{"compound": "Al3AuLi2O6", "space_group": "C2/m", "method": "DFT (PBE)", "calculated density [g cm⁻³]": 5.086, "mean nearest-neighbour distance [angstrom]": 1.895, "length of lattice vector a [angstrom]": 14.25, "b-axis length [angstrom]": 2.917, "cell length c [angstrom]": 6.660, "conventional unit cell angle β [deg]": 113.8}
{"compound": "NbO8W2", "space_group": "Cmmm", "method": "PW91", "V/N [A^3/atom]": 11.9}
{"compound": "LiNbO2", "space_group": "P3m1", "system": "at 4 GPa", "method": "rev-vdW-DF2", "electronic density of states near the Fermi level (within about 0.4 eV) [states/eV per atom]": 0.268}
{"compound": "TaSiC2", "space_group": "P3m1", "method": "DFT (PBE)", "electronic density of states near the Fermi level (within about 0.4 eV) [states/eV per atom]": 0.333}
{"compound": "Nb5W", "space_group": "P2/m", "method": "DFT (PBEsol)", "V/N [A^3/atom]": 17.1}
{"compound": "NbSe5Ta", "space_group": "Cm", "system": "+3% uniaxial strain along [001]", "method": "HSE06@PBE", "calculated minimum direct band gap [eV]": 1.295}
{"compound": "CN3Nb4", "space_group": "Cmmm", "system": "on the lattice of Hf4CN3", "method": "DFT (PBEsol)", "electronic density of states near the Fermi level (within about 0.2 eV) [states/eV per atom]": 0.450}
{"compound": "BaTiO3", "space_group": "P63/mmc", "method": "SevenNet-l3i5 (machine-learned potential)", "V/N [A^3/atom]": 14.0, "experiment": "BaTiO3 (R3m): volume 12.83 Å³/atom (diffraction)"}
{"compound": "ordered AlAs0.5Sb0.5", "space_group": "P4/mmm", "system": "at 2 GPa", "method": "DFT (r2SCAN)", "volume change [%]": -2.500}
{"compound": "B2TaTi", "space_group": "R-3m", "method": "DFT (PBE)", "bulk resistivity × MFP, basal plane [10⁻¹⁶ Ω m²]": 9.018, "out-of-plane (c-axis) ρλ product [10⁻¹⁶ Ω m²]": 8.965}
{"compound": "CFKO3Sr", "space_group": "P-6m2", "system": "+1.5% uniaxial strain along [0001]", "method": "DFT (LDA)", "V/N [A^3/atom]": 15.0, "experiment": "unstrained CFKO3Sr (P-6m2): volume 16.07 Å³/atom (293 K, diffraction)"}
{"compound": "Pb2SSe", "space_group": "R-3m", "method": "MACE-MPA-0 (machine-learned potential)", "V/N [A^3/atom]": 28.7}